DFT results

crystal; symmetry; system; observed; functional; remark; result
WMoPt2; Pmmm; -; -; optPBE-vdW; -; mean atomic volume 15.7 Å³/atom
rhombohedral BiAlO3; R3c; -; -; DD-RSH-CAM; -; computed direct band gap 4.896 eV
CaMgSe2; R-3m; -; -; DFT-PBEsol; -; bulk elastic modulus 58 GPa
NbIrCuAl; F-43m; -; -; DFT (LDA); -; mean atomic volume 14.1 Å³/atom
Cu2ZnY2Se5; Cm; -; -; DFT (r2SCAN); doubtful; harmonic average of the effective mass of holes over crystal directions 1.176 m_0
GaAl3AsSb3; Amm2; -; -; hybrid DFT (HSE06); -; mean atomic volume 27.7 Å³/atom
wurtzite BeS; P63mc; (0001) in-plane biaxial strain of +2%, no out-of-plane cell relaxation; -; PET-MAD-S 1.6 (machine-learned potential); -; "strain energy 8.538 meV/atom; mean in-plane stress (negative in compression) 4.525 GPa"
IrRhZnGa; F-43m; biaxial ε_∥ = +3%, (110) plane; -; optB86b-vdW; -; computed electronic band gap 0.00 eV
WTaCu2; P-6m2; on the lattice of TiTaCu2; -; TM; -; computed electronic band gap 0.00 eV
PdO2; P63mc; (0001) in-plane biaxial strain of +1.5%, no out-of-plane cell relaxation; -; rev-vdW-DF2; -; computed direct band gap 1.387 eV
SrMn2P2; P-3m1; -; -; PBEsol+SOC; -; "average DOS within approximately ±0.2 eV of the Fermi level 0.677 states/eV per atom; highest spin moment of any atom 1.786 Bohr magnetons; largest absolute orbital contribution to an atom's magnetic moment 0.010 Bohr magnetons"
CsRbHfCl2I4; Cm; -; -; DFT (r2SCAN); -; "mass per unit volume 4.500 g/cm^3; mean nearest-neighbor separation 2.883 Å; lattice parameter along the a axis 13.25 Å; cell parameter along the b axis 8.226 Å; length of lattice vector c 6.678 Å; ∠(a, c) of the conventional cell 98.43 deg"
ScCo3B; Pm-3m; -; -; HISS; doubtful; mean atomic volume 12.6 Å³/atom
Ag2PtF6; R-3; [1-100], [0001] shear strain component = +1.5%; -; DFT (r2SCAN); -; "strain energy 0.103 meV/atom; τ_shear 0.155 GPa"
Ti2CuPd5; I4/mmm; -; -; CHGNet 0.3.0 (machine-learned potential); -; lowest zone-center optical phonon frequency (negative if imaginary) 34.72 1/cm
TiSi2-type TiGe2; -; -0.5% [001] uniaxial strain; unstrained TiGe2 (Fddd): volume 15.97 Å³/atom (diffraction); DFT (LDA); -; mean atomic volume 15.1 Å³/atom
TiNBr; R-3m; -; -; DFT (LDA); -; lowest zone-center optical phonon frequency (negative if imaginary) 86.01 1/cm
Nb2AsP; Pc; [100], [010] shear strain component = +5.4%; -; DFT (r2SCAN); -; "mean nearest-neighbor separation 2.563 Å; distance from niobium to the closest atom in its first coordination shell 2.545 Å; largest Nb–ligand distance in the first coordination shell 2.621 Å"
SrScSb; P4/nmm; -; -; DFT-PBEsol; -; "average DOS within approximately ±0.2 eV of the Fermi level 1.320 states/eV per atom; Voigt–Reuss–Hill shear modulus 26.80 GPa; Hill-averaged Young's modulus 66.49 GPa; single-crystal elastic constant C11 79.67 GPa; single-crystal elastic constant C12 30.31 GPa; single-crystal elastic constant C13 25.76 GPa"
Zn3STe2; Cmc21; -; -; SG4; -; mean atomic volume 24.6 Å³/atom
HgZn3Se4; R3m; -; -; DFT (r2SCAN); -; "mass per unit volume 6.087 g/cm^3; mean nearest-neighbor separation 2.474 Å; lattice parameter along the a axis 4.081 Å; length of lattice vector c 40.43 Å; mean Se-site bond distance (CN = 4) 2.512 Å"
NbVO5; Pnma; -; -; DFT-PBEsol; without LO-TO splitting; ω_max(Γ) 1028 1/cm
PbZnSe2; P63mc; -; -; DFT (r2SCAN); -; harmonic average of the effective mass of holes over crystal directions 0.483 m_0
TiIrZnAl; F-43m; -2% uniaxial strain along [111]; -; DFT-PBEsol; -; "strain energy 5.841 meV/atom; σ (uniaxial, tension positive) -6.494 GPa"